{"formula": "CrFe2Ni", "sg": "P4/mmm", "case": "at a pressure of 2.5 GPa", "xc": "PBEsol", "remark": "doubtful; without LO-TO splitting", "maximum zone-center phonon frequency (no LO-TO splitting) [1/cm]": 285}
{"formula": "ZrNbVW", "sg": "F-43m", "xc": "r2SCAN", "e-ph coupling constant": 1.397, "average distance an electron travels between collisions at 300 K [nm]": 1.646}
{"formula": "KRbIn2As2O", "sg": "Cm", "xc": "r2SCAN", "electron band mass [m0]": 0.17}
{"formula": "ScYS3", "sg": "R3c", "xc": "r2SCAN", "electron band mass [m0]": 1.14}
{"formula": "MgMnSi", "sg": "P4/nmm", "xc": "vdW-DF-cx", "remark": "not the ground state", "density of states within about 0.2 eV of the Fermi energy [states/eV per atom]": 0.537, "spin polarization near E_F [%]": -7.94, "largest local spin magnetic moment μ_spin [μ_B]": 1.956}
{"formula": "Ni6AlAs", "sg": "P4/mmm", "xc": "PET-OMat-S (machine-learned potential)", "formation energy [eV atom⁻¹]": -0.32}
{"formula": "Ba2Pt3Ga", "sg": "Pmm2", "xc": "PET-OMat-S (machine-learned potential)", "G_Hill [GPa]": 21.48, "VRH-averaged elastic modulus E [GPa]": 57.49, "Poisson's ratio (Voigt–Reuss–Hill average)": 0.338, "longitudinal wave velocity of the polycrystalline aggregate [km/s]": 3.033, "transverse elastic wave velocity in the polycrystal [km/s]": 1.499, "θ_D from the mean sound velocity [K]": 167.2}
{"formula": "Sr3S2Se", "sg": "P-3m1", "xc": "LDA", "hole effective mass (harmonic mean over directions) [m0]": 0.470}
{"formula": "Li2BaBiP", "sg": "I4mm", "xc": "PET-OMat-S (machine-learned potential)", "bulk modulus B_0 [GPa]": 36}
{"formula": "SrCaPtZn", "sg": "F-43m", "xc": "PBEsol", "single-crystal elastic constant C44 [GPa]": 22.63, "direction-averaged ω_p [eV]": 5.794, "mean ρ_0 × λ over crystal directions [10⁻¹⁶ Ω m²]": 10.22, "Poisson's ratio (Voigt–Reuss–Hill average)": 0.327, "longitudinal wave velocity of the polycrystalline aggregate [km/s]": 3.334, "transverse elastic wave velocity in the polycrystal [km/s]": 1.690}
{"formula": "Ge7C", "sg": "Cm", "xc": "SevenNet-0 (machine-learned potential)", "remark": "doubtful: it relaxed to a cell whose proportions differ from the given one's by over 8%; without LO-TO splitting", "maximum zone-center phonon frequency (no LO-TO splitting) [1/cm]": 546}
{"formula": "CaWO4", "sg": "I41/a", "xc": "HSE06", "calculated min. direct gap [eV]": 5.711}
{"formula": "Zr4GaGeC2", "sg": "P-6m2", "xc": "HSE03", "density of states within about 0.2 eV of the Fermi energy [states/eV per atom]": 0.299}
{"formula": "MoCuAl", "sg": "P4/nmm", "xc": "r2SCAN-L", "density of states within about 0.2 eV of the Fermi energy [states/eV per atom]": 0.392}
{"formula": "AgSnP", "sg": "R3m", "xc": "PBEsol", "minimum optical phonon frequency ω_min at the Γ point (imaginary modes negative) [1/cm]": 54.70, "mean clamped-ion dielectric constant": 11.45, "static refractive index n(0) averaged over directions": 3.383}
{"formula": "wurtzite GaN", "sg": "P63mc", "xc": "PBEsol", "volume [Å³/atom]": 11.4, "experiment": "volume = 11.52 Å³/atom (diffraction)"}
{"formula": "Cs3KRb2Au3Cl3", "sg": "Cm", "xc": "r2SCAN+D4", "volume [Å³/atom]": 40.5}
{"formula": "ZrAuAl", "sg": "F-43m", "xc": "PET-OMAD-S (machine-learned potential)", "bulk modulus B_0 [GPa]": 131}
{"formula": "MgAuZn2Se4", "sg": "I-42m", "case": "+2.4% biaxial strain in the (001) plane", "xc": "PET-OMAD-S (machine-learned potential)", "volume [Å³/atom]": 24.1}
{"formula": "Hf3Sn", "sg": "Pm-3m", "xc": "HSE06", "volume [Å³/atom]": 21.8}
{"formula": "SnZrSiGeO7", "sg": "P1", "xc": "HSE03", "calculated band gap E_g [eV]": 3.94}
{"formula": "MgO", "sg": "I4/m", "xc": "LDA", "volume [Å³/atom]": 13.7, "experiment": "MgO (Fm-3m): volume = 9.35 Å³/atom (300 K, diffraction)"}
{"formula": "AgZn5", "sg": "P-62m", "xc": "r2SCAN", "density of states within about 0.4 eV of the Fermi energy [states/eV per atom]": 0.168}
{"formula": "ordered AlSi0.5Ge0.5P", "sg": "Cm", "xc": "r2SCAN+D3(BJ)", "remark": "doubtful", "low-frequency dielectric constant": 10.8}
{"formula": "ScNiAl2", "sg": "Cmcm", "xc": "r2SCAN", "a [angstrom]": 3.986, "b [angstrom]": 9.506, "c [angstrom]": 6.658, "theoretical density [g/cm³]": 4.150, "mean nearest-neighbour distance [angstrom]": 2.467}
{"formula": "Ga3AlP4", "sg": "P-4m2", "case": "-0.75% biaxial strain in the (001) plane", "xc": "r2SCAN", "energy difference ΔE with respect to the unstrained lattice [meV per atom]": 1.147, "mean in-plane normal stress in the tension-positive convention [GPa]": -1.148}
{"formula": "La5YO9", "sg": "P31m", "xc": "SevenNet-0 (machine-learned potential)", "G_Hill [GPa]": 28.78, "VRH-averaged elastic modulus E [GPa]": 79.15, "single-crystal elastic constant C11 [GPa]": 171.1, "single-crystal elastic constant C12 [GPa]": 108.3, "single-crystal elastic constant C13 [GPa]": 73.48, "single-crystal elastic constant C33 [GPa]": 125.9}
{"formula": "TlMgYCl6", "sg": "P312", "xc": "r2SCAN", "low-frequency dielectric constant": 8.2}
{"formula": "HfPtS2Se2", "sg": "P3m1", "xc": "QSGW", "calculated band gap E_g [eV]": 1.26}
{"formula": "LiNaSO4", "sg": "I-4", "xc": "HSE06", "calculated band gap E_g [eV]": 7.45}
{"formula": "Al4NP2As", "sg": "Pmm2", "case": "[001] axis strained by +1%, remaining dimensions unchanged", "xc": "PBEsol", "remark": "doubtful", "mean clamped-ion dielectric constant": 9.257, "static refractive index n(0) averaged over directions": 3.042}
{"formula": "ordered Ta0.5Nb0.5As0.5P0.5", "sg": "Pc", "case": "+0.5% (010) biaxial strain", "xc": "r2SCAN", "volume [Å³/atom]": 16.8}